- γ-Pb3V2O8: HSE06 theoretical min. direct gap 4.42 eV, mass density 7.44 g/cm³, decomposition energy (negative if stable) 34 meV atom⁻¹
- trigonal sodium lithium magnesium sulfide NaLiMgS2 [P3m1]: r²SCAN theoretical min. direct gap 3.52 eV
- Sr3Zn4Al2 [C2/m], (401) surface: PBEsol surface energy 0.77 J m⁻²
- Zr(SO4)2 [Pnma]: r²SCAN average volume per atom 11.8 Å³/atom [observed: volume = 11.60 Å³/atom (diffraction)]
- trigonal titanium vanadium gallium carbide TiVGaC [P-3m1]: phonons alone in r2SCAN, at 300 K electron λ_mfp (300 K, r2SCAN, any SOC correction applied) 9.2 nm, resistivity due to phonon scattering at room temperature, calculated with the r2SCAN functional and any correction for spin-orbit interaction 32.00 μΩ cm
- triclinic bismuth iron oxide Bi2FeO6 [P-1], temperature: 300: Boltzmann equation in r2SCAN mean phonon Γ/ω (r2SCAN, 300 K) 3.3 %, relative coherence contribution to the lattice thermal conductivity at room temperature (BTE, r2SCAN) 12.85 %
- monoclinic Sc4GeTe3 [P2/c]: r²SCAN Allen-Dynes logarithmic average frequency ωln calculated with the r2SCAN functional 16.9 meV, twice the first moment of the Eliashberg function α²F(ω) in r2SCAN 89 meV²
- HfPd5Ge [P4/mmm]: r²SCAN B0 177 GPa
- orthorhombic scandium cobalt silicide Sc3Co2Si3 [Cmcm]: r²SCAN B0 126 GPa
- monoclinic cesium beryllium oxide Cs2BeO2 [P21/c]: HSE06 theoretical min. direct gap 4.49 eV, theoretical band gap including spin-orbit coupling 4.40 eV
- orthorhombic indium bismuth telluride In5Bi2Te [Fmm2]: r²SCAN mass density 7.82 g/cm³, decomposition energy (negative if stable) 78 meV atom⁻¹, DOS at the Fermi level 0.42 per eV per atom
- triclinic barium titanium oxide BaTi6O13 [P-1]: HSE06 total magnetic moment per atom 0.00 μB/atom
- cubic zirconium cobalt carbide Zr2Co6C(111) surface [Fm-3m]: r²SCAN electron work function 4.42 eV
- Cs5AgTi6Se27 [P31c]: HSE06 theoretical min. direct gap 1.31 eV
- tetragonal neptunium cobalt germanide NpCo2Ge2 [I4/mmm]: r²SCAN average volume per atom 16.2 Å³/atom
- orthorhombic CaNdYBeO5 [Pna21], temperature: 300: HSE06 κL along the highest-κL direction (BTE, HSE06, 300 K) 3.91 W/mK, directionally averaged lattice thermal conductivity κL of the isotopically pure crystal at room temperature from the HSE06 phonon BTE 3.64 W/mK, τ_4ph⁻¹/τ_tot⁻¹ for heat-carrying phonons at room temperature (HSE06, Boltzmann equation) 4.7 %, phonon MFP at 50% of cumulative κL at room temperature from the HSE06 Boltzmann transport equation 30.8 nm, a-axis lattice thermal conductivity at room temperature (BTE, HSE06) 3.76 W/mK, lattice thermal conductivity along the b axis at room temperature from the Boltzmann transport equation with HSE06 3.15 W/mK
- V13Re2 [P-1], (011) surface: r²SCAN electron work function 4.00 eV
- benitoite-type BaSi4O9(10-11) surface: r²SCAN (remark: perhaps lowered by a distortion) surface energy 1.56 J m⁻²
- tetragonal zinc indium gallium telluride ZnInGaTe4 [I-4], temperature: 300: HSE06 κL along the highest-κL direction (BTE, HSE06, 300 K) 4.32 W/mK, directionally averaged lattice thermal conductivity κL of the isotopically pure crystal at room temperature from the HSE06 phonon BTE 4.31 W/mK, τ_4ph⁻¹/τ_tot⁻¹ for heat-carrying phonons at room temperature (HSE06, Boltzmann equation) 9.0 %, phonon MFP at 50% of cumulative κL at room temperature from the HSE06 Boltzmann transport equation 86.9 nm, a-axis lattice thermal conductivity at room temperature (BTE, HSE06) 4.32 W/mK, lattice thermal conductivity along the b axis at room temperature from the Boltzmann transport equation with HSE06 4.32 W/mK
- cubic titanium zinc nitride Ti3ZnN [Pm-3m]: r²SCAN average volume per atom 13.6 Å³/atom
- trigonal calcium bismuth oxide CaBi2O6 [P-31m], temperature: 300: Boltzmann equation in the hybrid HSE06 HSE06-BTE ⟨κl⟩ at room temperature 6.50 W/mK, κL along the lowest-κ direction at room temperature (HSE06, BTE) 3.41 W/mK, ratio of maximum to minimum directional lattice thermal conductivity at room temperature from the Boltzmann transport equation with HSE06 2.36, average phonon linewidth-to-frequency ratio at room temperature from the Boltzmann transport equation with HSE06 1.46 %, κC/(κP + κC) at room temperature (phonon BTE, HSE06) 2.88 %
- monoclinic YAsP4(100) surface [P21/m]: r²SCAN valence band maximum below the vacuum level 4.77 eV
- Cr3Si-type Nb3Sb(221) surface: r²SCAN surface energy 2.14 J m⁻²
- orthorhombic ZnSiO3 pyroxene: r2SCANh average volume per atom 11.0 Å³/atom [observed: volume = 10.91 Å³/atom (diffraction)]
- monoclinic calcium zinc oxide Ca5ZnO6 [C2/m]: r2SCANh total magnetic moment per atom 0.00 μB/atom
- monoclinic zirconium tin antimonide Zr3Sn4Sb2 [C2]: r2SCAN, with independent particles extinction coefficient κ of the film at a wavelength of 365 nm 3.03, refractive index n of the film at 365 nm 2.73
- Sc2InO [P63/mmc], (10-12) surface: r²SCAN surface energy 1.22 J m⁻²
- rhombohedral Ba2NH [R-3m]: r2SCANh, of the electrons alone, at long wavelengths birefringence Δn 0.140, RI 2.347
- 2H-TaS2 [P63/mmc]: optB86b-vdW total magnetic moment per atom 0.00 μB/atom
- hexagonal Y2ReTc3 intermetallic [P63/mmc]: r²SCAN average volume per atom 18.4 Å³/atom
- orthorhombic Sc3GeS2 [Immm]: r²SCAN E_f -1.77 eV atom⁻¹
- CuB4O7 [Cmcm]: r2SCAN+U G-modulus 144 GPa, Young modulus 356 GPa